{"compound": "CuAsS", "space_group": "P-3m1", "system": "-2.4% biaxial strain in the (10-10) plane", "method": "HISS", "volume [Å³ per atom]": 19, "experimental value": "unstrained CuAsS (Pnma): volume 19.35 Å³/atom (298 K, diffraction)"}
{"compound": "trigonal Cs3Bi2Cl9", "space_group": "P-3m1", "method": "MACE-MPA-0+D3(BJ) (machine-learned potential)", "volume [Å³ per atom]": 34}
{"compound": "rhombohedral Na2TlBiBr6", "space_group": "R3", "method": "PBEsol", "volume [Å³ per atom]": 33}
{"compound": "Ag2HgPbS2Se2", "space_group": "Fmm2", "method": "PET-OMat-S (machine-learned potential)", "volume [Å³ per atom]": 28}
{"compound": "monoclinic In2Ga2AsP2Sb", "space_group": "P2", "system": "1.5 GPa", "method": "PBEsol", "volume [Å³ per atom]": 25}
{"compound": "tetragonal Mg3Cu2In", "space_group": "P4/mmm", "system": "-1.5% (001) biaxial strain", "method": "PBEsol", "volume [Å³ per atom]": 17}
{"compound": "orthorhombic KRbNa2Cd2Te4", "space_group": "C222", "method": "vdW-DF-cx", "volume [Å³ per atom]": 34}
{"compound": "trigonal BaZnO2", "space_group": "P3_121", "system": "uniaxial strain ∥ [0001]: -1.2%", "method": "r2SCAN+SOC", "volume [Å³ per atom]": 17, "experimental value": "unstrained BaZnO2 (P3121): volume 17.00 Å³/atom (diffraction)"}
{"compound": "Pd4NiAu", "space_group": "P4/mmm", "method": "PBEsol", "volume [Å³ per atom]": 14}
{"compound": "monoclinic Mg6SSe2Te3", "space_group": "Pm", "system": "+2.4% (100) biaxial strain", "method": "PET-OMAD-S (machine-learned potential)", "volume [Å³ per atom]": 29}
{"compound": "monoclinic CaBi2O4", "space_group": "C2/m", "method": "MACE-MPA-0+D3(BJ) (machine-learned potential)", "volume [Å³ per atom]": 17}
{"compound": "orthorhombic NbW3", "space_group": "Immm", "method": "SevenNet-0 (machine-learned potential)", "volume [Å³ per atom]": 17}